PBE gives zinc blende GaP (#216) a mean atomic volume of 21.0 Å³/atom. Experimentally, it has a volume of 20.24 Å³/atom (diffraction).
PET-OMat-S (machine-learned potential) predicts that Fe2PI (R-3m) has an E_form of -0.01 eV/atom.
PBE gives yttrium nickel cobalt oxide (Y2NiCoO6) (#187) (remark: not the ground state; doubtful: it includes the strain energy of another functional's geometry) an E_form of -2.15 eV/atom.
SevenNet-0 (machine-learned potential) predicts that Cd2ZnSSe2 (#8) (under biaxial strain of -2% in the (100) plane) has a mean atomic volume of 26.0 Å³/atom.
GW (G0W0 from PBE) predicts that gallium aluminum nitride (GaAlN2) (#156) has a computed lowest direct band-gap energy E_dir of 4.307 eV.
LDA predicts that barium yttrium indium selenide (Ba2YInSe5) (#36) ((001) plane strained biaxially by +1%, remaining dimensions unchanged) has a computed lowest direct band-gap energy E_dir of 1.049 eV. Experimentally, unstrained Ba2YInSe5 (Cmc21) has a band gap of 2.31 eV (powder, diffuse reflectance).
PBEsol gives Co4AlGe3 (R3) a ρ_calc of 8.453 g/cm³, a mean NN distance of 2.350 Å, a lattice constant a of 6.404 Å, a c-axis lattice parameter of 7.975 Å and a ⟨d⟩ from the Al site to its 13 NNs of 2.613 Å.
MACE-MPA-0 (machine-learned potential) gives EuZn2CSe (#156) a B_0 of 76 GPa.
LDA gives aluminum hydride (AlH3) (#167) a directionally averaged hole effective mass (harmonic mean) of 1.162 m₀.
SevenNet-0+D3(BJ) (machine-learned potential) gives Zn2SSe (P-4m2) (-0.8% biaxial strain in the (001) plane) a mean atomic volume of 20.9 Å³/atom.
PBEsol predicts that Zr3CN2 (#12) has a near-Fermi-level density of states (DOS, window half-width ≈ 0.4 eV) of 0.274 states/eV per atom.
PBEsol predicts that potassium lead iodide (K4PbI6) (#55) has an E_form of -1.40 eV/atom.
r2SCAN0 predicts that magnesium zinc oxide (MgZn4O5) (#12) (under biaxial strain of -1.5% in the (001) plane) has a computed lowest direct band-gap energy E_dir of 4.817 eV. Experimentally, Zn0.8Mg0.2O (alloy, Fm-3m) has a smallest direct gap of 4.73 eV (film, abstract says band gap).
HSE06 gives Al3P2Sb (#156) a computed lowest direct band-gap energy E_dir of 1.295 eV.
HSE06@PBE predicts that CaMgRb2F6 (Fm-3m) has a computed bandgap of 8.92 eV.
PBE gives the Sc-La compound Sc2La (#227) a mean atomic volume of 30.6 Å³/atom.